Computed values

Crystal	Space group	Theory	Bulk modulus [GPa]	experiment
BaLa4Ag5	P4/mmm, No. 123	r2SCAN meta-GGA	47	-
tetrafluoromethane	C2/c, No. 15	r2SCAN+D4	7	-
Ba3Bi2O6	I4/mmm	r2SCAN meta-GGA	78	-
Ba3SiI2	Fddd, No. 70	r2SCAN meta-GGA	20	-
La2RuN3	Immm, No. 71	r2SCAN meta-GGA	159	-
CoTa3S6	P6322, No. 182	r2SCAN meta-GGA	91	-
zircon-type scandium arsenate	-	r2SCAN meta-GGA	162	-
hexagonal Y(OH)3	P63/m	r2SCAN+rVV10	87	-
orthoferrite SmFeO3	Pnma, No. 62	r2SCAN meta-GGA	190	bulk modulus = 183 GPa (orthorhombic perovskite, powder, synchrotron XRD in diamond anvil cell)
LaNiIrO6	P1, No. 1	r2SCAN meta-GGA	135	-
CsLi2Sb	Pmmn, No. 59	r2SCAN+rVV10	18	-
Y3Pd4As4	Immm	r2SCAN meta-GGA	116	-